DFT results

Formula  Symmetry  Case  Functional  Remark  Result  observed
CdHgAsF  P-6m2  -  PBE+D3(BJ)  -  V/N 23.3 Å^3/atom  -
HfSnS3Se  P3m1  uniaxial strain ε = +2.4% along [1-100]  GGA-PBE  -  calculated Eg 0.46 eV  -
NaInS2  R-3m  +1% biaxial strain in the (0001) plane  HSE06@PBE  -  calculated minimum vertical band gap 2.994 eV  -
SnSiC2  P3m1  P3m1 order with 12% unlike pairs  PET-OMat-S (machine-learned potential)  -  E_form 0.42 eV per atom  -
Cd2STe  R3m  -  r²SCAN  without LO-TO splitting  maximum zone-center phonon frequency (no LO-TO splitting) 257 cm^-1  -
alpha-tin monoxide  P4/nmm  initial structure: P4/nmm  rev-vdW-DF2  -  V/N 17.9 Å^3/atom  volume 17.46 Å³/atom (diffraction)
zinc-blende InP  F-43m  -  GGA-PBE  -  Voigt-Reuss-Hill Poisson ratio ν_VRH 0.277; HV (empirical estimate) 4.678 GPa; polycrystalline longitudinal sound velocity 4.694 km/s; polycrystalline transverse sound velocity 2.606 km/s; θD from elastic constants 289.7 K  Poisson's ratio 0.369 (zincblende, 300 K, stress and strain within {111} plane; derived from measured elastic constants, ultrasonic wave velocity), microindentation hardness 430 kgf/mm² (zinc blende, 20 g load, PMT-3 microhardness tester), longitudinal speed of sound 4.99 km/s, transverse speed of sound 3.1 km/s, Debye temperature 321 K (zincblende, 0 K)
W4S5Se3  P3m1  -0.5% biaxial strain in the (0001) plane  PBE+D3(BJ)  -  electron effective mass m* 0.52 m_e  -
MnRhAg2  Fm-3m  P = 3 GPa  LDA (VWN)  -  calculated Eg 0.00 eV  -
SnGeO4  Pnc2  -  GW (G0W0 from PBEsol)  -  calculated minimum vertical band gap 3.079 eV  -
InBN2  C2/m  -  rev-vdW-DF2  -  V/N 11.2 Å^3/atom  -
beta-quartz silica  -  -  r²SCAN  doubtful: it includes the strain energy of another functional's geometry  ΔE (vs. P212121 phase) 5.81 meV atom⁻¹  -
CuCsClI  P4/mmm  -  GGA-PBEsol  -  arithmetic mean of the Voigt and Reuss shear moduli 5.77 GPa; Hill-averaged Young's modulus 15.35 GPa; stiffness matrix element C11 13.89 GPa; stiffness matrix element C12 12.20 GPa; stiffness matrix element C13 5.91 GPa  -
titanium orthosilicate  P-3m1  -  MACE-MPA-0 (machine-learned potential)  -  stiffness matrix element C44 18.06 GPa; Voigt-Reuss-Hill Poisson ratio ν_VRH 0.386; polycrystalline longitudinal sound velocity 8.817 km/s; polycrystalline transverse sound velocity 3.799 km/s; θD from elastic constants 466.4 K  -
In5GaTe4Se2  -  two-dimensional (2D) nanosheet  GLLB-SC  -  calculated minimum vertical band gap 2.764 eV  -
CsTlTiBr6  P3m1  -  GGA-PBE  doubtful  hole eff. mass (directional harmonic avg.) 1.671 m_e  -
HfMgZn4  Pmma  (001) in-plane biaxial strain of -0.75%  GGA-PBE  -  V/N 16.4 Å^3/atom  -
Sn3Si2GeO12  P2  P = 10 GPa  HSE06@PBE  -  calculated minimum vertical band gap 3.715 eV  -
AsAlNSb  P3m1  -  r2SCAN+SOC  doubtful: it includes the strain energy of another functional's geometry  E_form 0.41 eV per atom  -
GeSi5N8  I-4  P = 8 GPa  GGA-PBEsol  -  wavenumber of the lowest-lying optical phonon at the Brillouin zone centre (negative if imaginary) 215.3 cm^-1; one-third of the trace of the high-frequency dielectric tensor 4.826; long-wavelength index of refraction (isotropic average) 2.197; optical anisotropy Δn (ne − no) -0.001  -
PdMg  Pm-3m  keeping the PdAl lattice  GGA-PBEsol  -  calculated Eg 0.00 eV  -
PbCd2SSe2  P-3m1  -  GGA-PBE  -  V/N 24.6 Å^3/atom  -
GeTiO4  F-43m  -  rigid-ion Morse (force field)  -  polycrystalline longitudinal sound velocity 7.808 km/s; polycrystalline transverse sound velocity 3.515 km/s; θD from elastic constants 421.1 K  -
NbW2MoS8  Pmm2  +2% biaxial strain in the (010) plane  PBE+D3(BJ)  -  density of electronic states g(E) within roughly 0.4 eV on either side of the Fermi level 0.233 states/eV per atom; strain energy per atom 11.22 meV atom⁻¹; average in-plane stress (σxx + σyy)/2 (tensile > 0) 5.158 GPa  -
MgCuO2  P-6m2  (0001) in-plane biaxial strain of -1%  r²SCAN  doubtful: the k-mesh, or the interpolation on it, may be too coarse  strain energy per atom 1.751 meV atom⁻¹  -
Co5Ag6Au  P3m1  -  GGA-PBE  -  crystal density 10.41 g/cc; ⟨dNN⟩ 2.640 angstrom; cell length a 2.774 angstrom; lattice parameter c 27.25 angstrom; mean Au-site bond distance (CN = 12) 2.893 angstrom  -
Y6ScInN8  P2/m  (001) in-plane biaxial strain of +1%  GGA-PBE  -  electron effective mass m* 0.25 m_e  -
Cd2HgS2Se  P3m1  -  GW (G0W0 from PBE)  -  calculated Eg 0.65 eV  -
MgTiO3  Cm  -  AM05  -  hole eff. mass (directional harmonic avg.) 1.669 m_e  -
GaBNP  P3m1  P = 5 GPa  GGA-PBE  without LO-TO splitting  maximum zone-center phonon frequency (no LO-TO splitting) 887 cm^-1  -
gallium arsenide  P63/mmc  keeping the AlAs lattice  GFN1-xTB (tight binding)  doubtful: it relaxed to a cell whose proportions differ from the given one's by over 8%  wavenumber of the lowest-lying optical phonon at the Brillouin zone centre (negative if imaginary) 120.0 cm^-1  -
HfZrTiSiO8  I-4m2  -  GGA-PBE  -  hole eff. mass (directional harmonic avg.) 4.500 m_e  -